formula  symmetry  case  experimental value  theory  remark  result
K2B2S5  Aea2  -  -  HSE06  -  V/N 33.6 Å3/atom
HfNb$_{3}$Zn  P4mm, no. 99  -  -  r2SCAN  -  V/N 18.0 Å3/atom
Cs$_{3}$Ag  P6$_{3}$/mcm, no. 193  spin-orbit: if heavy  -  isotropic Eliashberg theory in r²SCAN  -  r2SCAN superconducting transition temperature from isotropic Eliashberg theory including any spin-orbit correction 0.0 K
TaSe$_{3}$  P2$_{1}$/m, no. 11  -  -  optB86b-vdW  -  formation energy from the elements -0.66 eV atom⁻¹
Li$_{2}$CaH$_{4}$  Pnma, no. 62  -  -  DD-RSH-CAM  -  computed band-gap energy 5.56 eV
CaPtSi  P213  -  -  r2SCAN  -  V/N 21.3 Å3/atom
CaAg$_{2}$(O$_{2}$)Br$_{2}$  C2/m, no. 12  -  -  the Bethe-Salpeter equation for an X-ray absorption spectrum (on r²SCAN's bands)  -  BSE absorption cross-section at the first O K-edge peak 4.72 Mb
MnSn2Sb3Te2  R-3m  -  -  r2SCAN  -  magnetization M 0.55 μB/atom
MgZr2N3  P-3m1  spin-orbit: if heavy  -  r2SCAN  -  minimum eigenvalue of the electron-phonon resistivity tensor ρ$_{e}$-ph at room temperature 48.90 uOhm cm; ρ$_{max}$/ρ$_{min}$ over crystal directions 3.73; ρ$_{ph}$(77 K) from Ziman's formula (r2SCAN, with any SOC correction) 8.05 uOhm cm; temperature coefficient of the phonon-limited resistivity at room temperature (r2SCAN, with any spin-orbit correction) 0.401 % per K; r2SCAN Drude scattering time τ of electrons at room temperature, including any SOC correction 3.9 fs; plasma frequency (r2SCAN, with any SOC correction) 4.39 eV
NaCuS$_{2}$  Cmcm, no. 63  -  -  r2SCAN  -  density ρ 2.67 g/cm^3; cohesive energy E$_{c}$ 3.30 eV atom⁻¹
CdAl$_{4}$P$_{4}$S  R3m, no. 160  -  -  r2SCAN  -  magnetization M 0.00 μB/atom
Mg$_{2}$SiO$_{4}$  P$\bar{3}$m1, no. 164  -  Mg2SiO4 (Pnma): volume = 10.37 Å³/atom (295 K, diffraction)  r2SCAN  -  V/N 10.4 Å3/atom
LaCu$_{2}$O$_{4}$  I4$_{1}$/a, no. 88  -  -  r²SCAN+U  -  formation energy from the elements -1.87 eV atom⁻¹
Dy$_{6}$ReO$_{12}$  P2$_{1}$/c, no. 14  -  -  r2SCAN  4f moments left out  magnetization M 0.00 μB/atom
1T-SiTe$_{2}$  P$\bar{3}$m1, no. 164  -  -  r²SCAN+rVV10  -  rigidity modulus 12 GPa; E 31 GPa
GaAl$_{2}$C  P$\bar{3}$m1, no. 164  -  -  r2SCAN  -  formation energy from the elements -0.03 eV atom⁻¹
ZnAlSbTe  Pmm2  -  -  r²SCAN+rVV10  -  bulk modulus K 53 GPa
KSr2Hg2V3O12  I41/acd  temperature: 300  -  r2SCAN  -  highest principal lattice thermal conductivity (LTC) at room temperature from an r2SCAN phonon BTE calculation 1.44 W m⁻¹ K⁻¹; Tr(κ$_{L}$)/3 of the isotopically pure material at room temperature (BTE, r2SCAN functional) 1.31 W m⁻¹ K⁻¹; 4-phonon to total scattering rate ratio for heat-carrying modes (phonon BTE, r2SCAN, 300 K) 10.1 %; phonon mean free path at 50% cumulative lattice thermal conductivity at room temperature (BTE, r2SCAN) 8.9 nm; phononic thermal conductivity κ$_{ph}$ parallel to the crystallographic a axis at room temperature from the BTE at the r2SCAN level 1.44 W m⁻¹ K⁻¹; κ$_{ph}$(300 K) parallel to b from the Peierls–Boltzmann equation at the r²SCAN level 1.44 W m⁻¹ K⁻¹
La2HfTiO7  Ima2  -  -  r2SCAN  without LO-TO splitting  highest optical phonon frequency at Γ 759 cm^-1
Th$_{3}$Sb$_{4}$  I$\bar{4}$3d, no. 220  -  -  HSEsol  -  computed minimum direct band gap 0.59 eV; density ρ 9.66 g/cm^3; decomposition energy ΔE$_{d}$ (compound minus competing phases) -107 meV per atom
Ba$_{4}$Zn$_{3}$Ga$_{5}$  P$\bar{6}$m2, no. 187  (0001) facet  -  r2SCAN  -  surface formation energy 0.77 J m⁻²
Cu3Fe4AuO8  R-3m  -  -  r²SCAN+U  -  rigidity modulus 54 GPa; E 145 GPa
CuGa$_{4}$As$_{3}$Se$_{2}$  I$\bar{4}$m2, no. 119  wavelength: 248  -  HSE06 with independent particles  -  absorption coefficient α at λ = 248 nm from the HSE06 band structure 101.41 per μm; HSE06 high-frequency dielectric constant in the independent-particle approximation 8.68
MgZn2As2  P-3m1  temperature: 300, bands: hse06, carriers: electrons, doping: 19  -  perturbation theory (r²SCAN)  -  AMSET input high-frequency relative permittivity 12.5
MgRh$_{2}$Se$_{4}$  Fd$\bar{3}$m, no. 227  -  -  r²SCAN+rVV10  -  bulk modulus K 92 GPa
Mn$_{2}$TiO$_{6}$  P4$_{2}$/mnm, no. 136  (210) facet  -  r2SCAN  may be polar  surface formation energy 1.37 J m⁻²
Hg3CdO4  P-43m  -  -  HSEsol  -  density ρ 9.64 g/cm^3
Cr3Si-type Mo$_{3}$Pt  -  -  -  r2SCAN  -  magnetization M 0.00 μB/atom
Mg4B6O13  I-43m  (310) surface  -  r2SCAN  may be polar  surface formation energy 1.68 J m⁻²
nevskite (BiSe)  -  -  -  r²SCAN+rVV10  -  magnetization M 0.00 μB/atom
LiCuO$_{2}$  P2$_{1}$/c, no. 14  -  -  Meep, on r²SCAN+U with the gap of HSE06  -  WGP ER (λ = 365 nm) 36.9 dB; optical transmission through the wire-grid polarizer (WGP) at 365 nm 60 %
LiMgGeSi$_{2}$N$_{5}$  P2$_{1}$, no. 4  -  -  r2SCAN  -  total (electronic + ionic) dielectric constant 8.6